DFT results

Task: estimate the vdW-DF-cx result for ordered Hf0.5Ti0.5O2 [I-4m2] (5 GPa).
Answer: lowest optical phonon frequency at Γ (imaginary shown as negative) -70.92 cm^-1

Task: estimate the MACE-MPA-0 (machine-learned potential) result for Zn8Se2Te3S3 [Pm].
Answer: mean atomic volume 25 A^3/atom

Task: estimate the PET-MAD-S 1.6+D3(BJ) (machine-learned potential) result for HfZr2S3Se3 [P3m1] (remark: without LO-TO splitting).
Answer: maximum zone-center phonon frequency (no LO-TO splitting) 321 cm^-1

Q: What does PET-OMat-S (machine-learned potential) give for CoCrGe2 [P21] (uniaxial strain ∥ [001]: -1%)?
A: The strain energy per atom is 0.689 meV/atom and the σ_uniaxial (tensile > 0) is -1.724 GPa.

Task: estimate the DFT (PBEsol) result for PdCoOSe [R3m] (uniaxial strain ∥ [0001]: +0.75%).
Answer: average Poisson strain -0.369 %

Q: What does rev-vdW-DF2 give for α-PbO2-type titania (remark: doubtful)?
A: The effective mass of electrons is 2.01 m₀.
Measurements on TiO2 (anatase, I41/amd) find an electron mass of 1 m_e (approximate).

Q: What does DFT (PBEsol) give for bcc tantalum metal?
A: The D(E) averaged from about 0.2 eV below to about 0.2 eV above EF is 1.305 states/eV per atom, the average electron speed at the Fermi level is 6.148 10⁵ m/s, the G_VRH is 72.23 GPa, the Young's modulus (Voigt–Reuss–Hill average) is 194.5 GPa, the second-order elastic constant C11 is 291.4 GPa and the second-order elastic constant C12 is 170.9 GPa.
Experiment gives it a shear modulus of 70 GPa, a Young's modulus of 186 GPa (body-centered cubic, 298 K), a C11 of 267 GPa (bcc, single crystal, 298 K) and a C12 of 160.98 GPa (bcc, single crystal, 298 K, adiabatic).

Q: What does SCAN give for NiAs-type MoN [P63/mmc]?
A: The D(E) averaged from about 0.2 eV below to about 0.2 eV above EF is 0.442 states/eV per atom and the average electron speed at the Fermi level is 7.447 10⁵ m/s.

Task: estimate the DFT (r2SCAN) result for hcp ruthenium metal [P63/mmc] ((0001) biaxial strain, ε = +1.5%).
Answer: mean atomic volume 14 A^3/atom
Experimentally, unstrained Ru (P63/mmc) has a volume of 13.55 Å³/atom (diffraction).

Q: What does DFT (PBE) give for SnGeBi2Te5 [P1] (ordering with P1 symmetry, 56% of pairs unlike)?
A: The ΔE relative to the Cm configuration is 0.958 meV/atom.

Task: estimate the DFT (PBE) result for ScTi6W [P-6m2].
Answer: ΔHf 0.1 eV per atom

Task: estimate the PBE+D3(BJ) result for BiSbSe2Te [R3m].
Answer: directional harmonic mean hole mass ⟨1/mh*⟩⁻¹ 0.129 m₀, G_VRH 24.63 GPa, Young's modulus (Voigt–Reuss–Hill average) 61.21 GPa, second-order elastic constant C11 83.60 GPa and second-order elastic constant C12 24.11 GPa